According to DFT-PBEsol, BiPO4 (bismuth(III) phosphate) [No. 63] (at 6 GPa) has an average volume per atom of 12.6 Å3/atom. In the lab, BiPO4 (P21/m) at ambient pressure shows a volume of 13.44 Å³/atom (diffraction).
According to PET-OMAD-S (machine-learned potential), V4SnGe5 [No. 82] has a wavenumber of the lowest-lying optical phonon at the Brillouin zone centre (negative if imaginary) of -107.2 cm-1.
According to DFT-PBEsol, LuNi2Si2 [I4/mmm] has a calculated density of 8.201 g/cc, an average nearest-neighbor distance ⟨d_NN⟩ of 2.408 angstrom, a cell length a of 3.870 angstrom, a lattice constant c of 9.424 angstrom and a mean distance between the lutetium site and the 16 closest atoms of 3.014 angstrom.
According to DFT (r2SCAN), In2Al4As4BiP [No. 156] (at 1.5 GPa) has a density of states within about 0.4 eV of the Fermi energy of 0.126 states/eV per atom.
At the DFT (r2SCAN) level, Sn5Ge7 [No. 5] shows a cell length a of 8.915 angstrom, a b-axis length of 8.978 angstrom, a lattice constant c of 7.495 angstrom, a calculated density of 6.102 g/cc, an average nearest-neighbor distance ⟨d_NN⟩ of 2.589 angstrom and a lattice parameter β (conventional cell) of 90.34 °.
At the GFN1-xTB (tight binding) level, MoWS2Se2 [No. 6] (+1% biaxial strain in the (001) plane) shows an electron effective mass of 0.91 m_e.
At the PET-OMAD-S (machine-learned potential) level, SiC (silicon carbide) [No. 38] (+3% biaxial strain in the (001) plane, other dimensions held) shows a strain-induced change in total energy of 24.89 meV atom⁻¹ and a mean in-plane stress (negative in compression) of 11.43 GPa.
At the MEAM (force field) level, B1 aluminum nitride (-0.8% biaxial strain in the (111) plane) (remark: without LO-TO splitting) shows a highest Γ-point phonon frequency of 474 cm-1. Experiment gives AlN (F-43m) a highest zone-centre phonon of 646 cm⁻¹ (film, infrared spectroscopic ellipsometry).
At the SevenNet-0 (machine-learned potential) level, CaIn2SiGe [I4mm] shows a wavenumber of the lowest-lying optical phonon at the Brillouin zone centre (negative if imaginary) of 12.93 cm-1.
According to DFT-PBE, fluorite titania has an isotropic Poisson ratio (VRH) of 0.385. As measured, TiO2 (phase not stated) has a Poisson's ratio of 0.28 (polycrystal, 298 K).
According to DFT-PBEsol, CoSrAsO2 [No. 123] (remark: doubtful) has a cell length a of 4.048 angstrom, a lattice constant c of 4.445 angstrom and a mean distance between the arsenic site and the 2 closest atoms of 2.222 angstrom.
According to rigid-ion Morse (force field), a two-dimensional structure of NiO (nickel(II) oxide) (+2% biaxial strain in its plane) (remark: without LO-TO splitting) has a highest Γ-point phonon frequency of 502 cm-1.
At the PBE+U level, BiMn2AsO6 [No. 36] shows a cell length a of 8.429 angstrom, a b-axis length of 12.32 angstrom and a lattice constant c of 5.480 angstrom.
According to PBE+D3(BJ), tetragonal barium peroxide (+1.6% biaxial strain in the (100) plane) has an average volume per atom of 17.1 Å3/atom. In experiments on unstrained BaO2 (I4/mmm), the volume is 16.33 Å³/atom (diffraction).
At the HSE06@PBE level, Mo4S7Se [No. 6] shows a calculated energy band gap of 1.22 eV.
According to MACE-MPA-0 (machine-learned potential), NiCoMoSi6 [No. 107] (remark: without LO-TO splitting) has a highest Γ-point phonon frequency of 393 cm-1.
At the SevenNet-l3i5 (machine-learned potential) level, Ni2CoFeB2 [No. 42] (+2.25% shear strain between [100] and [010]) shows a strain-induced change in total energy of 1.357 meV atom⁻¹ and a stress in shear of 2.202 GPa.
At the DFT-PBE level, CoRu5Mo2 [No. 38] (-1% biaxial strain in the (010) plane) shows a density of states within about 0.2 eV of the Fermi energy of 0.875 states/eV per atom, a strain-induced change in total energy of 5.238 meV atom⁻¹ and a mean in-plane stress (negative in compression) of -5.824 GPa.
According to DFT (LDA), HfZrGe2Si2 [No. 5] (on the lattice of ZrTiGe2Si2) has a density of states within about 0.2 eV of the Fermi energy of 0.301 states/eV per atom.
At the HSEsol level, Sb2TeSe [P3m1] (remark: doubtful: the step to a band edge, which was taken from another method's bands, may not hold here) shows a calculated energy band gap of 0.25 eV.
At the DFT (r2SCAN) level, Ta2Nb4AsP5 [Cm] (+2% uniaxial strain along [010]) shows an average volume per atom of 16.3 Å3/atom.
According to DFT-PBEsol, WHfCN [No. 156] has an average volume per atom of 11.0 Å3/atom.
According to DFT-PBEsol, InCuOS [No. 160] has an E_form of -0.61 eV/atom.
At the DFT-PBEsol level, HgZnSe2 [P3m1] (remark: without LO-TO splitting) shows a highest Γ-point phonon frequency of 207 cm-1.